formula	symmetry	system	functional	remark	result	experiment
N2WZr	P-3m1, no. 164	-	LDA	doubtful: it includes the strain energy of another functional's geometry	ΔH_f -1.21 eV/atom	-
Be2Ta	Fd-3m	at 12 GPa	GGA-PBE	without LO-TO splitting	ω_max(Γ) 685 cm^-1	-
B20 AuBe	-	-	GGA-PBEsol	-	volume per atom 12.8 Å³/atom	volume 12.71 Å³/atom (diffraction)
AuCu3Sn4	P2/m, no. 10	-	GGA-PBEsol	-	ΔH_f -0.10 eV/atom	-
Al2FeRu	P4/mmm, no. 123	4 GPa	GGA-PBEsol	-	electronic DOS in a window of about ±0.2 eV centered on the Fermi energy 0.922 states/eV per atom; ⟨v_F⟩ 3.549 10⁵ m/s; spin polarization near E_F -44.90 %	-
Co2NiRuSi8	R3m, no. 160	-	PET-OMat-S (machine-learned potential)	-	volume per atom 13.5 Å³/atom	-
LiHS	Ama2	-	HSE06@PBE	-	calculated VBM–CBM gap 4.59 eV	-
VTa	Cmmm	-	MACE-MPA-0 (machine-learned potential)	without LO-TO splitting	ω_max(Γ) 175 cm^-1	-